formula	space group	system	experimental value	functional	result
cotunnite-type lead bromide	#62	6 GPa	PbBr2 (Pnma) at ambient pressure: volume 30.32 Å³/atom (diffraction)	DFT (r2SCAN)	atomic volume 26.8 Å³ per atom
NbWCN	Pm	-	-	DFT (r2SCAN)	E_form -0.68 eV/atom
Ba1 Cu1 In1 Si2	#119	lattice fixed to that of BaCuAlSi2	-	DFT (r2SCAN)	softest optical mode frequency at q = 0 (negative if unstable) 43.56 cm-1
ordered Ga0.2Al0.8N	#87	uniaxial strain ε = +0.5% along [001]	-	DFT (PBEsol)	atomic volume 8.5 Å³ per atom